Simulation summary

Task: estimate the AM05 result for HfS4Sn [Cmmm].
Answer: volume 22.7 A^3/atom

Task: estimate the PET-OMAD-S (machine-learned potential) result for BN2Sc [I41/amd] (pressurized to 5 GPa).
Answer: volume 9.4 A^3/atom

Task: estimate the PET-MAD-S 1.6+D3(BJ) (machine-learned potential) result for Bi3SeTe2 [P3m1].
Answer: volume 33.2 A^3/atom

Q: What does PBE+U give for Ba4F14Mn3 [P-62m]?
A: The volume is 16.5 A^3/atom.

Task: estimate the PET-OMAD-S (machine-learned potential) result for BaO6PbZr2 [P4/mmm] ([110] axis strained uniaxially by -1.5%).
Answer: volume 14.3 A^3/atom

Q: What does GGA-PBEsol give for HfO6Pb2Zr [P4/mmm]?
A: The volume is 14.0 A^3/atom.

Task: estimate the GGA-PBEsol result for SiGa [I-4m2].
Answer: volume 16.7 A^3/atom

Task: estimate the Tersoff (force field) result for alpha-quartz SiO2 [P3221] (-1.5% biaxial strain in the (11-20) plane).
Answer: volume 13.5 A^3/atom
As measured, unstrained SiO2 (P3121) has a volume of 12.58 Å³/atom (diffraction).

Task: estimate the CHGNet 0.3.0 (machine-learned potential) result for GeI3Tl [R3m] ([0001] axis strained uniaxially by +1.6%).
Answer: volume 57.1 A^3/atom

Q: What does MACE-MPA-0 (machine-learned potential) give for N7Nb5TaTi [Cm]?
A: The volume is 10.8 A^3/atom.

Q: What does PET-OMAD-S (machine-learned potential) give for Ag2Nb3S6Te [Amm2]?
A: The volume is 19.0 A^3/atom.

Q: What does PET-OMAD-S (machine-learned potential) give for naquite (FeSi)?
A: The volume is 10.7 A^3/atom.